MACE-MPA-0 (machine-learned potential) run on BaMnPbSb in Imm2 finished: V/N = 32.3 A^3/atom
mBJ run on CdHgTe2 in R3m finished: calculated bandgap energy = 0.65 eV
AM05 run on BaFCl in P4/nmm finished: electron effective mass = 0.60 m_0
DFT-r2SCAN run on La3NbO7 in Cmcm, +1.2% uniaxial strain along [100] finished: unit cell dimension a = 11.32 angstrom, lattice parameter b = 7.518 angstrom, c = 7.743 angstrom, ρ = 6.267 g/cm³, average nearest-neighbor distance ⟨dNN⟩ = 2.161 angstrom, shortest bond length from O to its first coordination sphere = 1.996 angstrom [experiment: La3NbO7 (Cmcm): a = 11.176, b = 7.639, c = 7.761 Å (polycrystal, X-ray diffraction, on the paper's own axes)]
PET-OMAD-S (machine-learned potential) run on InAl7N8 in P3m1 finished: V/N = 11.1 A^3/atom
B3LYP run on La2YLuO6 in P3m1, -1.5% biaxial strain in the (0001) plane finished: calculated direct band gap = 6.280 eV
DFT-PBEsol run on TiW in Cmmm, +2% biaxial strain in the (001) plane finished: V/N = 15.9 A^3/atom
DFT (LDA) run on Ta2O5 in Cmmm (remark: doubtful: it includes the strain energy of another functional's geometry) finished: energy difference ΔE with respect to the Pmmn phase = -1.29 meV atom⁻¹
DFT (LDA) run on Ba2TaOsO6 in P4/mmm (remark: doubtful) finished: largest single-site spin moment (m_max) = 0.002 Bohr magnetons
r2SCANh run on anatase TiO2 in I41/amd finished: calculated bandgap energy = 3.34 eV [experiment: band gap 3.3 eV (anatase)]
DFT-PBEsol run on MnS in Cmc21, [100] axis strained uniaxially by -1.5% finished: magnetic moment = 0.00 μB per atom
DFT-PBE run on BN in P-6m2 finished: V/N = 6.0 A^3/atom [experiment: BN (F-43m): volume 5.91 Å³/atom (diffraction)]
DFT-PBEsol run on Ti2N2O in Cmc21 finished: electron effective mass = 0.95 m_0
rigid-ion Morse (force field) run on MgZnO2 in R-3m finished: modulus of rigidity (Hill average) = 106.7 GPa, Young's modulus E in the Hill approximation = 267.1 GPa, energy difference ΔE with respect to the R3m phase = -117.8 meV atom⁻¹
PET-OMAD-S (machine-learned potential) run on Ti2NbCN2 in Amm2, (100) plane strained biaxially by +1% finished: strain energy = 3.799 meV atom⁻¹, mean in-plane stress (negative in compression) = 5.941 GPa
GFN1-xTB (tight binding) run on TaSi3C4 in P3m1 finished: compression modulus = 179 GPa
PW91 run on LiFe6Ga4 in R-3m finished: N(E) within ~0.4 eV of EF = 0.575 states/eV per atom, spin polarisation of the electronic states near the Fermi level = -33.09 %, largest single-site spin moment (m_max) = 1.998 Bohr magnetons
DFT-PBEsol run on Nb2Ti2CN3 in Cmmm, [001] axis strained uniaxially by -1.5% finished: unit cell dimension a = 6.149 angstrom, lattice parameter b = 8.675 angstrom, c = 3.012 angstrom, ρ = 6.938 g/cm³, average nearest-neighbor distance ⟨dNN⟩ = 2.132 angstrom, shortest bond length from N to its first coordination sphere = 2.153 angstrom
DFT-PBEsol run on alpha-Ta2C, (0001) plane strained biaxially by +2% finished: V/N = 14.0 A^3/atom [experiment: unstrained Ta2C (P-3m1): volume 13.77 Å³/atom (293 K, diffraction)]
PET-OMat-S (machine-learned potential) run on In7GaAs6Sb2 in Pm, biaxially strained by +1.6% in the (100) plane, cell otherwise fixed finished: strain energy = 5.161 meV atom⁻¹, mean in-plane stress (negative in compression) = 1.632 GPa
RPBE run on VCo3N in Pm-3m, +1.5% biaxial strain in the (001) plane, other dimensions held finished: magnetic moment = 0.99 μB per atom
DFT-PBEsol run on LaYTa2O8 in C2, (001) plane strained biaxially by -0.75% finished: calculated direct band gap = 4.107 eV
PET-OMAD-S+D3(BJ) (machine-learned potential) run on 1T-SnSe2 finished: elastic modulus C44 = 15.42 GPa, VRH Poisson's ratio = 0.320
GFN1-xTB (tight binding) run on In2GaAlN4 in P3m1 finished: V/N = 14.9 A^3/atom